IrPTe (No. 198), (001) surface, 6.0 Å film / HISS / calculated bandgap 1.2 eV
PtPd₄Cu₄ (No. 139), (001) surface, 5.6 Å film / HSEsol / calculated bandgap 0.0 eV
Ti₄NbN₄ (No. 87), (100) surface, 6.7 Å film / HSE / calculated bandgap 0.0 eV
MnAg₃Se₄ (No. 121), (100) surface, 5.8 Å film / PBEsol+DMFT / calculated bandgap 0.0 eV
BaAu₂SnSb (No. 119) / HSE / calculated bandgap 0.0 eV
Zr3TiSe8 (R-3m), sheet, 1 layer / HSE06+D3 / calculated bandgap 0.8 eV
Rh₂Ni₃ (No. 71), (001) surface, 12.8 Å film / HSE / calculated bandgap 0.0 eV
CaSc4Zn5 (P4/mmm) / BEEF-vdW / calculated bandgap 0.0 eV
4H-PbI2 (P63mc), sheet, 1 layer / r²SCAN+rVV10 / calculated bandgap 2.9 eV [lab value: PbI2 (P63mc): optical gap 2.58 eV (nanostructure, 3 layers, 3 nm, 4 K, exciton photoluminescence peak wavelength)]
Ba₂Ir₂S₃O (No. 6) / HSE / calculated bandgap 0.0 eV
ordered Cd₀.₂Hg₀.₈Se₀.₄S₀.₆ (No. 5) / HSE / calculated bandgap 0.5 eV
Ni₂As (No. 225) / GGA-PBEsol / calculated bandgap 0.0 eV
La₂SnGe₂ (No. 127) / revTPSS / calculated bandgap 0.0 eV
sudovikovite (PtSe₂) / HSE06+D3(BJ) / calculated bandgap 0.0 eV [lab value: PtSe2 (1T, P-3m1): band gap 0.62 eV (film, bilayer, scanning tunneling spectroscopy)]
Pb4O2SBr2 (C2/m), (010) surface, 8.1 Å film / HSE / calculated bandgap 2.9 eV
SrZnOTe (No. 36) / r²SCAN+rVV10 / calculated bandgap 2.3 eV